DFT results

At the LDA level, Ga₂Te₃ (I4₁md, tetragonal) (-1.5% biaxial strain in the (001) plane) shows a mean atomic volume of 32 Å³/atom.
According to PBEsol, HfZrO₄ (I4₁/a, tetragonal) has a mean atomic volume of 11 Å³/atom.
At the HSE06 level, CaFe₂As₂ (P3̄m1, trigonal) (remark: not the ground state; doubtful) shows a mean atomic volume of 21 Å³/atom.
According to r2SCAN, NaLiCdI₄ (P2/m, monoclinic) has a mean atomic volume of 34 Å³/atom.
According to PBEsol, NbW₂C₂ (R3̄m, rhombohedral) has a mean atomic volume of 12 Å³/atom.
According to PET-OMat-S (machine-learned potential), FeMn₄ (I4/m, tetragonal) (at 12 GPa) has a mean atomic volume of 10 Å³/atom.
At the SOGGA level, Ti2CuAl3 (P2/m) shows a mean atomic volume of 15 Å³/atom.
According to PET-OMAD-S+D3(BJ) (machine-learned potential), RbKS (P4₂/mmc, tetragonal) has a mean atomic volume of 33 Å³/atom.
At the PET-OMAD-S (machine-learned potential) level, Cd3ZnS3Te (P3m1) shows a mean atomic volume of 25 Å³/atom.
According to PBEsol, KRbMgZn2Se4 (Cm) has a mean atomic volume of 25 Å³/atom.
According to r²SCAN+rVV10, HgCN₂ (P2₁/c, monoclinic) (+1.5% biaxial strain in the (010) plane) has a mean atomic volume of 15 Å³/atom. In experiments on unstrained HgCN2 (P21/c), the volume is 15.25 Å³/atom (diffraction).
According to optB88-vdW, ScO₂ (C2/m, monoclinic) (-1.5% uniaxial strain along [100]) has a mean atomic volume of 11 Å³/atom.
According to optB88-vdW, RuAuZnSn (F-43m) has a mean atomic volume of 17 Å³/atom.
According to rVV10, CaAsS₃ (R3̄, rhombohedral) has a mean atomic volume of 25 Å³/atom.
At the PET-OMAD-S (machine-learned potential) level, InGa2P2Sb (Cm) shows a mean atomic volume of 24 Å³/atom.
At the SevenNet-l3i5 (machine-learned potential) level, Ta₂NbCN₂ (Ama2, orthorhombic) shows a mean atomic volume of 12 Å³/atom.
At the rVV10 level, InSBr (C2/m) shows a mean atomic volume of 29 Å³/atom.
According to r²SCAN+SOC, Mg2LaZn2 (I4/mmm) has a mean atomic volume of 23 Å³/atom.
According to PET-OMat-S (machine-learned potential), K₄BeBi₂ (R3̄m, rhombohedral) has a mean atomic volume of 43 Å³/atom.
At the PET-OMAD-S (machine-learned potential) level, BaSrGe (F4̄3m, cubic) shows a mean atomic volume of 39 Å³/atom.
At the PET-OMat-S (machine-learned potential) level, SrZnCu₂As₂ (P3̄m1, trigonal) shows a mean atomic volume of 19 Å³/atom.
According to r2SCAN, LiCaN (P4₂/mmc, tetragonal) has a mean atomic volume of 15 Å³/atom.
At the rev-vdW-DF2 level, AgAlTe2 (Pmn21) (-0.8% biaxial strain in the (100) plane) shows a mean atomic volume of 32 Å³/atom. When unstrained AgAlTe2 (I-42d) is measured, the volume is 29.31 Å³/atom (diffraction).
At the HSE06 level, InBSb₂ (Pmm2, orthorhombic) shows a mean atomic volume of 23 Å³/atom.
At the r2SCAN level, L12 Ni₃Ge shows a mean atomic volume of 11 Å³/atom.
According to rVV10, Sb₂S₂Se (R3̄m, rhombohedral) (-1.5% biaxial strain in the (0001) plane) has a mean atomic volume of 26 Å³/atom.
At the SevenNet-0 (machine-learned potential) level, K₂HfF₄BrCl (Cm, monoclinic) (at 6 GPa) shows a mean atomic volume of 18 Å³/atom.
At the Stillinger-Weber (force field) level, Hg₅S₄Te (P3m1, trigonal) shows a mean atomic volume of 27 Å³/atom.
According to vdW-DF2, Na₂HgSnCl₆ (R3, rhombohedral) has a mean atomic volume of 28 Å³/atom.
According to WC, TiWNbC3 (P3m1) has a mean atomic volume of 10 Å³/atom.
According to SevenNet-l3i5 (machine-learned potential), ScPtCo₄ (F4̄3m, cubic) has a mean atomic volume of 13 Å³/atom.
According to BEEF-vdW, NbW₂S₄Te₂ (Cm, monoclinic) (at 3 GPa) has a mean atomic volume of 20 Å³/atom.